Q: What does GFN1-xTB (tight binding) give for ordered Ga0.4Al0.6As (R3m) (remark: without LO-TO splitting)?
A: The top zone-centre optical mode is 359 1/cm.

Task: estimate the GGA-PBE result for TiCoNiSi6 (P3m1) (applied [0001]–[11-20] shear of +4.5%).
Answer: N(E) within ~0.2 eV of E_F 0.262 states/eV per atom, strain energy E_s 8.739 meV per atom and τ_shear 4.371 GPa

Task: estimate the DFT-LDA result for Sn2HfRuO6 (I4/m) (remark: doubtful: it includes the strain energy of another functional's geometry).
Answer: formation enthalpy -2.1 eV per atom

Q: What does r²SCAN give for cubic perovskite rubidium zinc fluoride (+2% biaxial strain in (110), no Poisson relaxation)?
A: The effective mass of electrons is 0.44 m0.

Q: What does r²SCAN+rVV10 give for TiFePtNi (Pmmm) (remark: doubtful)?
A: The total magnetic moment per atom is 0.5 μB per atom.

Task: estimate the GGA-PBEsol result for LiCu2 (P6/mmm).
Answer: N(E) within ~0.2 eV of E_F 0.279 states/eV per atom, average v_F 9.917 10⁵ m/s, Drude plasma energy ħω_p averaged over directions 7.775 eV, Drude plasma frequency for light polarized in the basal plane 7.367 eV, Drude ħω_p (c-axis component) 8.534 eV and ρ_0λ averaged over transport directions 8.220 10⁻¹⁶ Ω m²

Task: estimate the WC result for Au2Ag (P6_3/mmc) (remark: doubtful: it includes the strain energy of another functional's geometry).
Answer: formation enthalpy 0.0 eV per atom

Task: estimate the PBEsol+U result for ordered Zr0.5Hf0.5O2 (P-4m2).
Answer: theoretical bandgap 4.2 eV

Task: estimate the r²SCAN result for rutile (titanium dioxide) ((001)-plane biaxial strain: +2.25%).
Answer: lowest zone-centre optic mode frequency (negative when imaginary) 19.46 1/cm

Task: estimate the PET-OMAD-S (machine-learned potential) result for Pt2CuAl5 (Pm) (remark: doubtful: it relaxed to a cell whose proportions differ from the given one's by over 8%).
Answer: volume 14 A^3/atom

Q: What does GGA-PBEsol give for MgPd2In (Fm-3m)?
A: The volume is 17 A^3/atom.

Task: estimate the MS2 result for Nb4CAs3 (P3m1).
Answer: theoretical bandgap 0.0 eV

Task: estimate the DFT-LDA result for Sc2AgTiN4 (P-6m2).
Answer: N(E) within ~0.2 eV of E_F 0.210 states/eV per atom

Q: What does SCAN give for SnPb3O4 (I4mm) (+2.4% biaxial strain in (001), no Poisson relaxation)?
A: The effective mass of electrons is 0.34 m0.

Q: What does PBE+D3(BJ) give for 1T-vanadium ditelluride (P-3m1)?
A: The unit cell dimension a is 3.575 Å, the cell parameter along the c axis is 6.350 Å, the ρ is 7.233 g cm⁻³ and the ⟨d_NN⟩ is 2.676 Å.
Experimentally, it has a = 3.689, c = 6.405 Å (CdI2 type).

Q: What does r²SCAN give for tetragonal strontium magnesium tungstate?
A: The unit cell dimension a is 5.578 Å, the cell parameter along the c axis is 7.976 Å, the ρ is 6.415 g cm⁻³ and the ⟨d_NN⟩ is 2.078 Å.
In experiments on it, a = 5.585, c = 7.946 Å (powder X-ray diffraction).